{"compound": "KRb3Ag4Se4", "space_group": "I4mm, no. 107", "method": "HLE17", "calculated bandgap [eV]": 1.57}
{"compound": "GeSiC2", "space_group": "P-4m2, no. 115", "system": "+2.4% equibiaxial strain in (001), other strain components zero", "method": "HSE06", "calculated bandgap [eV]": 2.46}
{"compound": "W5RuN6", "space_group": "P-6m2", "method": "HSE06", "calculated bandgap [eV]": 0.00}
{"compound": "Na4CuNCl2", "space_group": "Immm, no. 71", "method": "HSE06", "calculated bandgap [eV]": 1.01}
{"compound": "SrPtAs", "space_group": "Fdd2, no. 43", "method": "r2SCAN", "calculated bandgap [eV]": 0.00, "observed": "SrPtAs (P63/mmc): band gap = 0 eV (a metal, no gap)"}
{"compound": "Mg2Ga3AlO8", "space_group": "R3m, no. 160", "system": "-2.25% equibiaxial strain in (0001), other strain components zero", "method": "LDA", "calculated bandgap [eV]": 3.40}
{"compound": "BeS", "space_group": "P-3m1, no. 164", "system": "-3% equibiaxial strain in (0001), other strain components zero", "method": "r²SCAN+D3(BJ)", "calculated bandgap [eV]": 4.02, "observed": "unstrained BeS (F-43m): band gap = 5.5 eV"}
{"compound": "In2Ga3P3As2", "space_group": "R3m", "method": "HSE06", "calculated bandgap [eV]": 0.96}
{"compound": "SrCaAgSb", "space_group": "F-43m, no. 216", "method": "HSE06", "calculated bandgap [eV]": 0.20}
{"compound": "NiSn", "space_group": "Pm-3m, no. 221", "method": "HSE06", "calculated bandgap [eV]": 0.00}
{"compound": "Rb2MnI4", "space_group": "I4/mmm, no. 139", "system": "-2.25% equibiaxial strain in (001), other strain components zero", "method": "M06-SX", "calculated bandgap [eV]": 3.99}
{"compound": "KNaIn2Si2", "space_group": "P4mm, no. 99", "method": "HSEsol", "calculated bandgap [eV]": 0.00}